First-principles data

crystal  symmetry  method  formation energy per atom [eV atom⁻¹]  experiment
Cs2KSbF6  R3m, no. 160  DFT (r2SCAN)  -2.80  -
RbLuO2  I-42d, no. 122  DFT (r2SCAN)  -2.84  -
PtHf2N2Br4  C2/m, no. 12  r²SCAN+rVV10  -1.36  -
Ce2SbON  Cmme, no. 67  DFT (r2SCAN)  -2.23  -
TaI5  Pnma, no. 62  rev-vdW-DF2  -0.44  TaI5 (phase not stated): formation enthalpy -79.7 kcal/mol (298 K)
rhombohedral YOCl  -  vdW-DF3-opt2  -3.36  YOCl (P4/nmm): formation enthalpy -1005 kJ/mol, or -3.472 eV/atom (powder, 298 K, solution calorimetry in 4 N HCl)
LiMgP  P4/nmm, no. 129  DFT (r2SCAN)  -0.75  -
Sc2HfO  P6_3/mmc, no. 194  DFT (r2SCAN)  -1.58  -
Ba2Mg4Cu11  P-3m1, no. 164  DFT (PBEsol)  -0.07  -
Bi2Sn2Te5  P-3m1, no. 164  optB86b-vdW  -0.23  -
NaSbBr2F2  C2/c, no. 15  DFT (r2SCAN)  -1.87  -
Ba3Pt2Bi3  Cm, no. 8  DFT (r2SCAN)  -0.90  -
Ag3GaI4  Pm-3m, no. 221  r²SCAN+rVV10  -0.23  -
CaCdH  Cmcm, no. 63  DFT (r2SCAN)  -0.41  -
BeZr3N4  R3m  DFT (r2SCAN)  -1.64  -
Ca4Ni7Ge6  Im-3m, no. 229  DFT (r2SCAN)  -0.44  -